DFT results

DFT-PBEsol gives Al3CoIrNiZr3 [#174] a heat of formation of -0.73 eV atom⁻¹.
DFT-r2SCAN predicts that copper gallium telluride (CuGaTe2) [#115] (remark: doubtful: the gap is so narrow that the bands may be crossed or inverted) has a theoretical Eg of 0.13 eV. Experiment gives CuGaTe2 (chalcopyrite, I-42d) a band gap of 1.23 eV.
DFT-HSE06 gives AgPbBr3 [Pm] (+2.4% biaxial strain in the (001) plane, other dimensions held) a theoretical Eg of 3.36 eV.
DFT-PBEsol gives MoIrSi [Imma] (on the lattice of MoIrAl) a D(E) averaged from about 0.2 eV below to about 0.2 eV above EF of 0.562 states/eV per atom, a direction-averaged Drude plasma frequency of 4.529 eV and a ⟨ρλ⟩ (orientational average) of 11.58 10⁻¹⁶ Ω m².
DFT-r2SCAN gives the Sc-In compound Sc5In [#189] a ρλ along the c-axis of 9.397 10⁻¹⁶ Ω m².
PET-OMAD-S (machine-learned potential) predicts that cadmium mercury zinc selenide (CdHgZn3Se5) [#160] has an atomic volume of 24.7 Å^3/atom.
DFT-HSE06 predicts that cesium copper sulfide (CsCuS) [#63] (ε = +2.4% along [010], all other strain components zero) has a theoretical direct gap Eg,dir of 2.719 eV.
PET-OMat-S (machine-learned potential) predicts that Be4Te3O [P-43m] has an atomic volume of 17.8 Å^3/atom.
DFT-r2SCAN gives K2ZrTaO6 [Fm-3m] a D(E) averaged from about 0.2 eV below to about 0.2 eV above EF of 0.519 states/eV per atom.
PET-OMat-S (machine-learned potential) predicts that CdSeTe4Zn4 [#160] (remark: without LO-TO splitting) has a highest Γ-point phonon frequency of 208 1/cm.
DFT-HSE06 predicts that γ-CMo [#187] (+1% (10-10) biaxial strain) has a D(E) averaged from about 0.2 eV below to about 0.2 eV above EF of 0.154 states/eV per atom, a mean carrier speed at the Fermi energy of 6.222 10⁵ m/s, a strain energy of 4.862 meV per atom and a mean in-plane stress (negative in compression) of 7.958 GPa.
DFT (LDA) predicts that Br4Rb2Se [#139] (remark: without LO-TO splitting) has a highest Γ-point phonon frequency of 189 1/cm.
optPBE-vdW predicts that scandium silver silicide (ScAg2Si2) [#139] has an atomic volume of 17.9 Å^3/atom.
DFT-PBEsol predicts that HfPtCu2 [P4/mmm] (remark: doubtful) has a mean carrier speed at the Fermi energy of 3.033 10⁵ m/s.
OFR2 gives LiLuNiSn [F-43m] an electron effective mass m* of 0.70 m₀.
r2SCAN+SOC predicts that Ga3In2N3Sb2 [#160] has an atomic volume of 18.7 Å^3/atom.
PET-MAD-S 1.6 (machine-learned potential) gives AgCuTl2S4 [I-42m] (+3.6% biaxial strain in the (001) plane, other dimensions held) a frequency of the lowest Γ-point optical mode (negative values denote imaginary frequencies) of 45.86 1/cm.
evGW0@r2SCAN predicts that tetragonal BaO4W (-3% (001) biaxial strain) has a theoretical direct gap Eg,dir of 7.331 eV.
DFT-HSE06 predicts that orthorhombic CdP2 (+2.4% (001) biaxial strain) (remark: without LO-TO splitting) has a highest Γ-point phonon frequency of 468 1/cm. In experiments on unstrained CdP2 (P43212), the highest zone-centre phonon is 465.7 cm⁻¹ (single crystal, infrared reflectance).
AM05 gives L21 AlCu2Mn a D(E) averaged from about 0.2 eV below to about 0.2 eV above EF of 0.344 states/eV per atom, a mean carrier speed at the Fermi energy of 7.347 10⁵ m/s, a spin polarization ratio near the Fermi energy of -0.66 % and a maximum spin magnetic moment on a single atom of 3.308 Bohr magnetons. When it is measured, the ordered moment is 3.7 μB (for Mn, 77 K, neutron diffraction).
RPA@r2SCAN gives vanadium iron aluminum germanide (VFe4AlGe2) [#166] a heat of formation of -0.22 eV atom⁻¹.
CHGNet 0.3.0 (machine-learned potential) predicts that barium manganese tungsten oxide (BaMnWO6) [#149] (-1% strain applied along the [11-20] axis) has a frequency of the lowest Γ-point optical mode (negative values denote imaginary frequencies) of 69.31 1/cm.
DFT-HSE06 predicts that Al4AsPSb2 [#160] has a theoretical Eg of 1.22 eV.
MACE-MPA-0 (machine-learned potential) gives CdNa2STe [#156] (remark: without LO-TO splitting) a highest Γ-point phonon frequency of 229 1/cm.